Simulation summary

crystal & space group & case & functional & remark & result & measured \\
\hline
monoclinic Sr$_{2}$HfZrO$_{6}$ (strontium hafnium zirconium oxide) & Cm & - & r2SCAN & - & static dielectric constant ε$_{0}$ 12.7 & - \\
monoclinic intermetallic Cu$_{2}$Ag$_{5}$ & C2/m & - & r2SCAN & without LO-TO splitting & ω$_{max}$(Γ) 177 cm^-1 & - \\
tetragonal intermetallic NbMoPd & P4/nmm & -2% biaxial strain in the (001) plane & PBEsol & without LO-TO splitting & ω$_{max}$(Γ) 277 cm^-1 & - \\
orthorhombic intermetallic AgRuGa & Pmmm & - & SOGGA & - & bulk modulus 136 GPa & - \\
trigonal InAl$_{2}$P$_{3}$ (indium aluminum phosphide) & P3m1 & +1% biaxial strain in the (0001) plane & GFN1-xTB (tight binding) & - & ΔE vs. the undeformed cell 1.875 meV/atom; average in-plane normal stress (+ tensile, − compressive) 1.270 GPa & - \\
orthorhombic intermetallic V$_{2}$NiPt$_{2}$Pd & Pmm2 & - & HSE06 & - & calculated E$_{g}$ 0.00 eV & - \\
orthorhombic Ca$_{2}$SnTe$_{3}$ (calcium tin telluride) & Immm & -1% uniaxial strain along [010] & HISS+SOC & - & calculated lowest direct bandgap 1.613 eV & - \\
Na2La2SSe3 & P3m1 & - & r2SCAN & - & m$_{h}$* (harmonic average over directions) 0.846 m₀ & - \\
rhombohedral B2 K1 O6 Sb1 & R-3 & - & LDA & doubtful: it includes the strain energy of another functional's geometry & ΔE$_{f}$ -2.38 eV atom⁻¹ & - \\
tetragonal As1 Cu1 Na1 O4 & I-4 & - & PBEsol+U & doubtful & m$_{h}$* (harmonic average over directions) 3.030 m₀ & - \\
orthorhombic V$_{2}$MoO$_{8}$ (vanadium molybdenum oxide) & Cmm2 & -1% biaxial strain in the (001) plane & HSE06 & - & calculated lowest direct bandgap 2.745 eV & - \\
MgAu2Al & P4/mmm & - & r2SCAN & - & ΔE$_{f}$ -0.49 eV atom⁻¹ & - \\
BaSrZn2SiGa & P3m1 & - & r²SCAN+SOC & - & volume per atom 26.2 A^3/atom & - \\
orthorhombic Ni$_{2}$PdS$_{4}$ (nickel palladium sulfide) & Cmmm & at 3 GPa & r2SCAN & - & volume per atom 15.1 A^3/atom & - \\
trigonal Mo3 S2 Se6 Ti1 & P3m1 & - & rVV10 & - & ΔE$_{f}$ -0.76 eV atom⁻¹ & - \\
trigonal tantalum dioxide & P-3m1 & - & LDA+SOC & - & DOS within ~0.2 eV of E$_{F}$ 0.666 states/eV per atom; avg. Fermi velocity v$_{F}$ 3.246 10⁵ m/s & - \\
tetragonal As1 Cu2 Si1 Sr1 & I4mm & - & r2SCAN & - & ρ(300 K) 17.5 μΩ cm & - \\
VPd2Cu & P4/mmm & - & PBEsol+SOC & - & DOS within ~0.2 eV of E$_{F}$ 0.860 states/eV per atom & - \\
stishovite (silica) & P4$_{2}$/mnm & - & vdW-DF3-opt1 & - & calculated lowest direct bandgap 5.401 eV & optical gap = 8.75 eV (single crystal, 290 K, optical absorption threshold) \\
orthorhombic RuPdO$_{4}$ (ruthenium palladium oxide) & Cmmm & - & HSE06 & - & volume per atom 10.4 A^3/atom & - \\
trigonal S1 Se1 Te4 Zr3 & P3m1 & +2% biaxial strain in the (0001) plane, other dimensions held & PBEsol & - & calculated E$_{g}$ 0.00 eV & - \\
cubic intermetallic IrRu$_{3}$ & Pm-3m & - & r2SCAN & - & electron-phonon mass enhancement parameter λ 0.640; electron MFP at 300 K 6.154 nm & - \\
YLi2RbCl6 & R-3, no. 148 & applied [0001]–[1-100] shear of +5.4% & PET-OMAD-S (machine-learned potential) & - & lowest zone-center optical phonon frequency (negative if imaginary) -48.36 cm^-1 & - \\
monoclinic Au$_{3}$Tl$_{2}$InO$_{6}$ (gold thallium indium oxide) & C2/m & - & MACE-MPA-0 (machine-learned potential) & - & volume per atom 16.5 A^3/atom & - \\
chalcopyrite CuGaSe2 & I-42d & at 0.5 GPa & PET-OMAD-S (machine-learned potential) & - & elastic stiffness c44 38.28 GPa; Poisson's ratio (Hill) 0.326; speed of sound (longitudinal, polycrystalline) 4.321 km/s; transverse wave speed c$_{T}$ in a polycrystalline solid 2.194 km/s; Debye temperature (elastic) 264.0 K & CuGaSe2 (chalcopyrite, I-42d) at ambient pressure: Debye temperature = 275 K \\
monoclinic Nb1 O6 Sb1 Sr1 & Cm & on the lattice of BaNbSbO6 & HSE06+BSE & - & E$_{B}$ of the lowest-lying direct exciton 1.103 eV; E$_{X}$ (lowest bright state) 3.517 eV; n at 589 nm including e–h interaction 2.031 & - \\
tetragonal NaK$_{2}$AgO$_{2}$ (sodium potassium silver oxide) & I4/mmm & - & r2SCAN & - & average electron effective mass 0.83 m₀ & - \\
monoclinic Cd1 Hg2 S5 Se1 Zn3 & Cm & +3.6% biaxial strain in the (001) plane & TM & - & calculated E$_{g}$ 0.50 eV & - \\
Ag2AuIn & P4/mmm & - & optPBE-vdW & without LO-TO splitting & ω$_{max}$(Γ) 135 cm^-1 & - \\
monoclinic Al1 Ca3 Ga2 Nb1 O14 Si2 & C2 & +1% uniaxial strain along [100] & r2SCAN & without LO-TO splitting & ω$_{max}$(Γ) 998 cm^-1 & - \\
tetragonal InGa$_{2}$P$_{3}$ (indium gallium phosphide) & I-4m2 & -3% biaxial strain in the (001) plane & GFN1-xTB (tight binding) & - & volume per atom 22.7 A^3/atom & - \\
Ca4Zn & I4/mmm & - & SevenNet-0 (machine-learned potential) & - & volume per atom 35.2 A^3/atom & - \\